First-principles data

formula; symmetry; system; method; remark; theoretical band gap [eV]; measured
Cu4Fe2SiGeS8; Pm; -; PBEsol; -; 0.00; -
AgCdI3; C2/m; -; HSE06; -; 2.78; -
TaTe2H; R3m; -; optB88-vdW; -; 1.26; -
tetragonal LaOSe2Te; P4/nmm; -; HSE06; -; 0.00; -
orthorhombic AlGa3N3Sb; Amm2; -; HSE06; -; 0.00; -
tetragonal BeHg3S4; I-42m; -; evGW0@r2SCAN; -; 1.38; -
orthorhombic Br3ClCs2Hg; Immm; +1% (100) biaxial strain; AM05; -; 1.21; -
orthorhombic CoCuNiTa; Pmmm; lattice fixed to that of TaRuNiCu; mBEEF; -; 0.00; -
ReNi8; I4/mmm; -; HSEsol; -; 0.00; -
L12 ScIr3; Pm-3m; -; MS2; -; 0.00; -
VSi2; Fddd; -1.5% biaxial strain in the (100) plane; r2SCAN+rVV10; -; 0.00; unstrained VSi2 (P6222): band gap 0 eV (a metal, no gap)
GaAl3N2As2; P3m1; on the lattice of GaAl3N2P2; sX-LDA; -; 0.00; -
SnSi3CGe3; Pmm2; -; LDA; doubtful: the gap is so narrow that the bands may be crossed or inverted; 0.08; -
Cs3NaAu2AsP; Pm; -; PBEsol0; -; 1.47; -
trigonal Si2Sn; P3m1; +2.4% (0001) biaxial strain; WC; -; 0.00; -
orthorhombic B3P2Sb; Imm2; +3.6% [100] uniaxial strain, lateral dimensions fixed; r2SCAN; -; 0.74; -
hexagonal AsGa3P2; P63mc; -; r2SCAN+D3(BJ); -; 1.40; -
orthorhombic copper germanate; -; -; TPSSh; not the ground state; 1.91; band gap 3.5 eV (orthorhombic chain germanate, optical absorption)
trigonal Al6As3P2Sb; P3m1; -; PBEsol; -; 0.43; -
tetragonal Ag2Te4VZn; I-4; -; PBEsol; -; 0.00; -
CNH6F; R3m; +1% biaxial strain in the (0001) plane; DD-r2SCANH; -; 11.35; -
MgLaCuGa2; I-4m2; -; SOGGA11; -; 0.00; -
rhombohedral ordered Ge0.125Si0.875; R3m; -; PBE0; -; 1.77; -
tetragonal FeMn2Ti3; P4/mmm; +3% (001) biaxial strain; GAM; doubtful; 0.00; -